Computed values

* ordered Mg₀.₅Cd₀.₅Se [#122], (110) surface plane, 4.2 Å thick film: r²SCAN ionization potential 6.34 eV
* LiAlF₄, (110) thin film, around 9 angstroms thick, outermost fluorine swapped out for chlorine: GGA-PBE ionization potential 8.16 eV
* ordered AlP₀.₅As₀.₅ [#160], (112̄0) surface plane, 13.8 Å thick film: PW91 ionization potential 5.52 eV
* ordered GeS₀.₅Se₀.₅ [#26], isolated sheet, 4 monolayers: HSE06@PBE (remark: doubtful) ionization potential 4.72 eV; vs experiment: GeS0.5Se0.5 (alloy, Pnma): ionisation energy = 5.6 eV (XPS)
* wurtzite AlAs, (112̄0) surface plane, 8.0 Å thick film: GGA-PBEsol ionization potential 5.55 eV; vs experiment: AlAs (F-43m): ionisation energy = 6 eV
* diamond cubic Si [Fd-3m], (001) surface, 8.2 Å film, hydrogen-capped: r²SCAN ionization potential 5.32 eV
* GeSb₂Se₂Te₂, isolated sheet: GGA-PBE (remark: doubtful) ionization potential 5.07 eV
* ordered Mg₀.₅Zn₀.₅F₂ [#65], (010) surface plane, 13.5 Å thick film: HSE06@PBE ionization potential 10.20 eV
* BiSbSe2Te [R3m], sheet, 2 layers: HSE06@PBE (remark: doubtful) ionization potential 5.46 eV
* Li3Bi, (0001) film, about 8 Å thick: GGA-PBE ionization potential 3.08 eV
* ZrTiO4 [P2/c], (001) surface, 12.7 Å film: r²SCAN ionization potential 6.34 eV
* CuInO₂ [#156], (112̄0) surface plane, 3.4 Å thick film: r2SCAN+SOC ionization potential 5.08 eV